compound & symmetry & case & functional & result & experiment \\
\hline
cubic PtSi & P2$_{1}$3 & - & PBEsol & V/N 14.7 Å3/atom & PtSi (Pnma): volume = 14.79 Å³/atom (diffraction) \\
orthorhombic MnCoNi$_{2}$ & Pmmm & uniaxially strained by -0.5% along [001] & r2SCAN & electronic DOS in a window of about ±0.4 eV centered on the Fermi energy 0.880 states/eV per atom; largest single-site spin moment (m$_{max}$) 3.362 μ_B & - \\
monoclinic Y$_{6}$ScAlN$_{8}$ & C2/m & uniaxially strained by -3% along [001] & PBEsol & unit-cell edge length a 21.94 Å; b 3.373 Å; lattice constant c 5.641 Å; theoretical density 5.729 g/cm3; mean nearest-neighbour (NN) spacing 2.302 Å; shortest bond length from Al to its first coordination sphere 2.184 Å & - \\
MoSiC2 & P-4m2 & - & PBE & electronic DOS in a window of about ±0.2 eV centered on the Fermi energy 0.702 states/eV per atom; ⟨v$_{F}$⟩ 3.706 10⁵ m/s & - \\